ordered Ga0.5Al0.5P0.5Sb0.5 (P-4m2, no. 115) was studied in DFT (LDA), where its calculated electronic band gap equals 0.3 eV.

LaFCl2 (R3m, no. 160) was studied in r2SCAN+D3(BJ), where its calculated electronic band gap equals 4.7 eV.

ordered PbS0.25Te0.75 (C2/m, no. 12) (+0.75% uniaxial strain along [010]) was studied in DFT (LDA), where its calculated electronic band gap equals 0.6 eV.

Within evGW0@r2SCAN, CuCNSe (R3m, no. 160) (on the lattice of CuCNS) is found to have a calculated electronic band gap of 3.2 eV.

Ti8Si5C (I-4, no. 82) was studied in DFT-HSE06, where its calculated electronic band gap equals 0.0 eV.

PbCdSe2 (R-3m) (-1% uniaxial strain along [0001]) was studied in DFT-HSE06, where its calculated electronic band gap equals 1.0 eV.

Within DFT-HSE06, ordered In0.5Al0.5Se0.25Te0.75 (P3m1, no. 156) is found to have a calculated electronic band gap of 0.8 eV.

TaAlB (Cmcm) (on the lattice of MoAlB) was studied in vdW-DF2, where its calculated electronic band gap equals 0.0 eV.

Within PBEsol+D3(BJ), ordered Ge0.5Si0.5C (P-4m2, no. 115) (+1% biaxial strain in the (001) plane) is found to have a calculated electronic band gap of 1.5 eV.

SnGe2Si5 (I-42m) was studied in DFT-HSE06, where its calculated electronic band gap equals 1.0 eV.

Within DFT-PBEsol, ordered Ge0.5Si4.5C (Pmm2, no. 25) is found to have a calculated electronic band gap of 0.0 eV.

Within DD-RSH-CAM, K2NaOBr (P4/mmm, no. 123) is found to have a calculated electronic band gap of 4.3 eV.

Mg3Zn3S2Te2Se2 (Cm) was studied in PBEsol+U, where its calculated electronic band gap equals 1.0 eV.

AgAlTe2 (P-4m2) was studied in MN15-L, where its calculated electronic band gap equals 1.3 eV. As measured, AgAlTe2 (chalcopyrite, I-42d) has a band gap of 2.27 eV (300 K).

Within GW (G₀W₀@PBEsol), Ba2ZrSnO6 (P4/mmm, no. 123) is found to have a calculated electronic band gap of 3.9 eV. In the lab, BaZr0.5Sn0.5O3 (alloy, Pm-3m) shows a band gap of 4.2 eV (UV-vis diffuse reflectance at room temperature).

spinel ZnGa2O4 (Fd-3m) (+3% uniaxial strain along [110]) was studied in DFT (LDA), where its calculated electronic band gap equals 2.4 eV.

wurtzite-derived beryllium silicon nitride (at 5 GPa) was studied in DFT-HSE06, where its calculated electronic band gap equals 6.5 eV.

Within DFT-HSE06, BaSiTe3 (P-1) is found to have a calculated electronic band gap of 1.8 eV.

InGa5As6 (P31m, no. 157) was studied in r2SCAN+rVV10, where its calculated electronic band gap equals 0.6 eV.

Within DFT-HSE06, Rb2BaCd2O4 (C2/m, no. 12) is found to have a calculated electronic band gap of 2.7 eV.

Na3LuO3 (Pm-3m, no. 221) was studied in r2SCAN0, where its calculated electronic band gap equals 4.0 eV.

Au6Ag (P4/mmm, no. 123) was studied in LDA (VWN), where its calculated electronic band gap equals 0.0 eV.

La2Sc3In2N7 (R3m, no. 160) was studied in mTASK, where its calculated electronic band gap equals 1.3 eV.

RbBaSb (P63/mmc, no. 194) was studied in HSEsol, where its calculated electronic band gap equals 0.8 eV.

hexagonal diamond elemental silicon (P63/mmc, no. 194) (+1% biaxial strain in the (11-20) plane) was studied in CAM-B3LYP, where its calculated electronic band gap equals 3.7 eV. In the lab, unstrained Si (4-layer polytype, P63/mmc) shows a band gap of 1.2 eV (optical transmission).

CrCu3Te4 (P-43m) was studied in HISS, where its calculated electronic band gap equals 0.0 eV.

SrAu3Zn2 (P6/mmm, no. 191) was studied in DFT-HSE06, where its calculated electronic band gap equals 0.0 eV.

Ba2HFBr2 (P-4m2) was studied in DFT-HSE06, where its calculated electronic band gap equals 4.9 eV.

Within DD-RSH-CAM, MgAl2Se3S (Cm, no. 8) is found to have a calculated electronic band gap of 3.7 eV.

Within DFT-HSE06, NbIrCo2 (P4/mmm) (+1.6% biaxial strain in the (110) plane) is found to have a calculated electronic band gap of 0.0 eV.

beta-plumbic oxide (P42/mnm, no. 136) (+2.4% biaxial strain in the (100) plane) was studied in DFT (LDA) (remark: doubtful: the gap is so narrow that the bands may be crossed or inverted), where its calculated electronic band gap equals 0.1 eV. Experiment gives unstrained PbO2 (β, P42/mnm) an optical gap of 1.7 eV.

BeAg2SiS4 (I-4, no. 82) was studied in DD-r2SCANH, where its calculated electronic band gap equals 3.9 eV.